compound & symmetry & case & functional & remark & highest Γ-point phonon frequency [cm⁻¹] & measured \\
\hline
cubic H1 Na1 Pd2 & No. 227 & - & optB88-vdW & without LO-TO splitting & 1329 & - \\
rhombohedral Se6 Sn2 Zr1 & No. 148 & - & DFT-LDA & without LO-TO splitting & 242 & - \\
tetragonal F5 Fr2 Nb1 O1 & No. 107 & - & PET-MAD-S 1.6 (machine-learned potential) & without LO-TO splitting & 881 & - \\
Ga6PAs5 & P-4m2 & - & r2SCAN meta-GGA & without LO-TO splitting & 358 & - \\
monoclinic ordered Sn0.625Si0.375 & No. 6 & - & MACE-MPA-0 (machine-learned potential) & without LO-TO splitting & 297 & - \\
Mo6Sn2O & Fm-3m & - & DFT (PBEsol) & without LO-TO splitting & 375 & - \\
Li2CaCl2Br2 & Cmmm & - & r2SCAN meta-GGA & without LO-TO splitting & 315 & - \\
Li2HOCl & P4mm & - & optB88-vdW & without LO-TO splitting & 3518 & - \\
Au7Pt & Fm-3m & - & PET-OMAD-S (machine-learned potential) & without LO-TO splitting & 159 & - \\
tetragonal Ba1 Ni1 Sn3 & No. 107 & - & PET-OMat-S (machine-learned potential) & without LO-TO splitting & 189 & - \\
rhombohedral As1 Cd1 Lu1 S1 & No. 160 & lattice parameters set to CdInAsS values & HSE06 hybrid DFT & without LO-TO splitting & 305 & - \\
MgCuGa & I4mm & - & MACE-MPA-0 (machine-learned potential) & doubtful: it relaxed to a cell whose proportions differ from the given one's by over 8%; without LO-TO splitting & 201 & - \\
trigonal Ca1 F6 Fe1 In1 & No. 156 & - & DFT (PBEsol) & without LO-TO splitting & 495 & - \\
monoclinic Cu1 S2 Se1 Sn1 & No. 12 & lattice parameters set to PdSnSeS2 values & r2SCAN+rVV10 & without LO-TO splitting & 365 & - \\
Ga2BP3 & P3m1 & - & r2SCAN meta-GGA & without LO-TO splitting & 727 & - \\
Ag2BiGaTe4 & I-4 & - & HSE06 hybrid DFT & without LO-TO splitting & 189 & - \\
rhombohedral Bi1 Cs1 S1 Te1 & No. 160 & - & PET-OMat-S+D3(BJ) (machine-learned potential) & without LO-TO splitting & 207 & - \\
tetragonal Pb3 Se4 Zn1 & No. 123 & - & DFT (PBEsol) & without LO-TO splitting & 188 & - \\
Ca2ZnTe3 & P-3m1 & - & DFT (PBEsol) & without LO-TO splitting & 227 & - \\
monoclinic Cd2 Hg1 Se1 Te2 & No. 8 & [001]–[010] shear strain: +1.12% & Stillinger-Weber (force field) & without LO-TO splitting & 233 & - \\
zinc-blende Si0.5Ge0.5 & No. 216 & uniaxial strain ε = +0.75% along [110] & Tersoff (force field) & without LO-TO splitting & 446 & Si0.5Ge0.5 (diamond-type random alloy, Fd-3m): highest zone-centre phonon 490 cm⁻¹ (film, 300 K, Raman scattering) \\
orthorhombic Mg5 Pd3 Y1 Zn3 & No. 44 & - & DFT (PBEsol) & without LO-TO splitting & 280 & - \\
YCuGa5 & P4/mmm & - & DFT (PBEsol) & without LO-TO splitting & 228 & - \\
cubic Ga2 Mg6 N1 & No. 225 & - & DFT (PBEsol) & without LO-TO splitting & 486 & - \\